Simulation summary

According to GFN1-xTB (tight binding), boron nitride (No. 187) (+0.5% uniaxial strain along [11-20]) (remark: without LO-TO splitting) has a highest Γ-point phonon frequency of 1249 cm-1. In the lab, unstrained BN (hexagonal, AA' stacking, P63/mmc) shows a highest zone-centre phonon of 1366 cm⁻¹ (Raman spectroscopy).
At the WC level, SnAg3 (No. 221) (remark: without LO-TO splitting) shows a highest Γ-point phonon frequency of 161 cm-1.
According to PET-OMat-S (machine-learned potential), Co3Rh (No. 166) (remark: without LO-TO splitting) has a highest Γ-point phonon frequency of 253 cm-1.
According to PET-OMat-S (machine-learned potential), marcasite-type ruthenium diantimonide (No. 58) (-0.75% biaxial strain in the (100) plane) (remark: without LO-TO splitting) has a highest Γ-point phonon frequency of 241 cm-1.
At the PET-OMAD-S (machine-learned potential) level, WSnTe4 (No. 10) (remark: without LO-TO splitting) shows a highest Γ-point phonon frequency of 178 cm-1.
At the PET-OMAD-S (machine-learned potential) level, MoTiN2 (No. 187) (on the lattice of ZrMoN2) (remark: without LO-TO splitting) shows a highest Γ-point phonon frequency of 503 cm-1.
According to SevenNet-0 (machine-learned potential), TiScSnLaO6 (No. 216) (remark: without LO-TO splitting) has a highest Γ-point phonon frequency of 817 cm-1.
At the DFT-PBEsol level, KCdSb (P4/nmm) (remark: without LO-TO splitting) shows a highest Γ-point phonon frequency of 145 cm-1.
At the DFT (LDA) level, rock-salt TiN (Fm-3m) (+1% uniaxial strain along [001]) (remark: without LO-TO splitting) shows a highest Γ-point phonon frequency of 557 cm-1.
According to GFN1-xTB (tight binding), AlGa5N6 (No. 8) (remark: without LO-TO splitting) has a highest Γ-point phonon frequency of 517 cm-1.
At the r2SCAN+D3(BJ)+SOC level, ZrHfSe4 (No. 115) (remark: without LO-TO splitting) shows a highest Γ-point phonon frequency of 244 cm-1.
According to PET-MAD-S 1.6 (machine-learned potential), Cd5HgTe6 (C2/m) (remark: without LO-TO splitting) has a highest Γ-point phonon frequency of 180 cm-1.
At the DFT-PBE level, Rh2O3(II)-type gallia (remark: without LO-TO splitting) shows a highest Γ-point phonon frequency of 682 cm-1. In experiments on Ga2O3 (β, C2/m), the highest zone-centre phonon is 766.7 cm⁻¹ (298 K, Ag(10), highest Raman-active mode).
According to MACE-MPA-0 (machine-learned potential), YAl2 (Fd-3m) (at 2 GPa) (remark: without LO-TO splitting) has a highest Γ-point phonon frequency of 345 cm-1.
At the PBE+D3(BJ) level, 2H-SiC (P63mc) (+1.5% biaxial strain in the (0001) plane) (remark: without LO-TO splitting) shows a highest Γ-point phonon frequency of 830 cm-1. Experiment gives unstrained SiC (3-layer polytype, F-43m) a highest zone-centre phonon of 795 cm⁻¹ (Raman).
At the MACE-MPA-0 (machine-learned potential) level, AlPdRhFe (No. 47) (remark: not the ground state; without LO-TO splitting) shows a highest Γ-point phonon frequency of 270 cm-1.
According to DFT-r2SCAN, 3R-CaSi2 (R-3m) (remark: without LO-TO splitting) has a highest Γ-point phonon frequency of 425 cm-1. In experiments on CaSi2 (layered Zintl phase, R-3m), the highest zone-centre phonon is 415 cm⁻¹ (powder, Raman spectroscopy).
According to DFT-PBE, B2NP (R3m) (+3% biaxial strain in the (0001) plane, other dimensions held) (remark: without LO-TO splitting) has a highest Γ-point phonon frequency of 938 cm-1.
At the DFT-PBEsol level, scandium orthoaluminate (No. 160) (remark: without LO-TO splitting) shows a highest Γ-point phonon frequency of 668 cm-1.
At the PET-MAD-S 1.6 (machine-learned potential) level, a two-dimensional crystal of gallium monosulfide (+1% uniaxial strain in its plane, at right angles to a shortest lattice vector, other dimensions held) (remark: without LO-TO splitting) shows a highest Γ-point phonon frequency of 365 cm-1.
According to SevenNet-l3i5 (machine-learned potential), NiCoTiSi6 (No. 44) (remark: without LO-TO splitting) has a highest Γ-point phonon frequency of 448 cm-1.
According to rVV10, AlGa2B2N5 (No. 44) (-2.4% biaxial strain in the (001) plane) (remark: without LO-TO splitting) has a highest Γ-point phonon frequency of 1000 cm-1.
At the DFT-PBEsol level, Pb3ZrNb2O9 (Cm) (remark: without LO-TO splitting) shows a highest Γ-point phonon frequency of 705 cm-1.
According to SevenNet-l3i5 (machine-learned potential), Hg2SeS (No. 115) (-2.4% biaxial strain in the (100) plane) (remark: without LO-TO splitting) has a highest Γ-point phonon frequency of 221 cm-1.